DFT results

At the DFT-PBEsol level, FeRuNi2Au4 [P4mm, no. 99] (1 + 1 superlattice) shows a density of states within about 0.4 eV of the Fermi level of 0.940 states/eV per atom, a spin polarisation near the Fermi level of -25.97 % and a largest spin moment on one atom of 2.752 μB.
According to DFT-PBEsol, AgCu2I2Br2 [P-42m, no. 111] (2 + 2 superlattice) has a density of states within about 0.4 eV of the Fermi level of 0.774 states/eV per atom.
According to DFT (r2SCAN), CMo2 [P-3m1, no. 164] has a density of states within about 0.4 eV of the Fermi level of 0.510 states/eV per atom.
According to hybrid DFT (HSE06), NiSnBi2 [P3m1, no. 156] has a density of states within about 0.4 eV of the Fermi level of 0.410 states/eV per atom.
At the DFT-PBEsol level, SmInTe2 [R-3m, no. 166] shows a density of states within about 0.4 eV of the Fermi level of 2.284 states/eV per atom, a spin polarisation near the Fermi level of 81.95 % and a largest spin moment on one atom of 5.394 μB.
According to WC, CoIn2 [P4/mmm] has a density of states within about 0.4 eV of the Fermi level of 0.680 states/eV per atom.
At the DFT-PBEsol level, cubic BaNbO3 shows a volume of 14 Å³/atom. In the lab, it shows a volume of 13.18 Å³/atom (diffraction).
At the DFT (r2SCAN) level, Cu3AsSe4 [P-43m, no. 215] shows a density of 5.622 g/cm³, a mean distance to the nearest neighbour of 2.395 Å, a lattice constant a of 5.559 Å and a mean distance from Se to its 4 nearest neighbours of 2.408 Å. Experiment gives Cu3AsSe4 (I-42m) a density of 5.61 g/cm³.
At the DFT (r2SCAN) level, Cs2LaScCd2S6 [C2/m, no. 12] (1 + 1 superlattice) shows a density of 4.115 g/cm³, a mean distance to the nearest neighbour of 2.722 Å, a lattice constant a of 15.56 Å, a lattice constant b of 4.156 Å, a lattice constant c of 10.82 Å and a β of the conventional cell of 90.90 °.
According to DFT (LDA), RuTe2 [Pa-3, no. 205] (remark: doubtful: the gap is so narrow that the bands may be crossed or inverted) has a theoretical band gap of 0.1 eV. In experiments on RuTe2 (Pa-3), the band gap is 0.39 eV (single crystal, optical absorption).
At the DFT (r2SCAN) level, YPdAsP [P4/nmm, no. 129] shows a density of states within about 0.4 eV of the Fermi level of 0.643 states/eV per atom and a highest zone-centre vibration of the computed cell of 257.4 cm⁻¹.
At the PBEsol+U level, ErPS4 [I41/amd, no. 141] shows a largest spin moment on one atom of 2.949 μB.
According to SCAN, B1 InN has a volume of 13 Å³/atom. In experiments on InN (P63mc), the volume is 15.39 Å³/atom (diffraction).
According to r2SCAN+rVV10, Ga2AsP [Pmc21, no. 26] (1 + 1 superlattice) has a theoretical band gap of 1.4 eV. Experimentally, Ga2AsP (alloy, F-43m) has a band gap of 2.0 eV (300 K).
According to hybrid DFT (HSE06), WB4 [Immm, no. 71] has a theoretical band gap of 0.0 eV.
At the DFT (LDA) level, CoNiPdInSb [Pmm2] (1 + 1 superlattice) shows a magnetic moment of 0.0 μB/atom.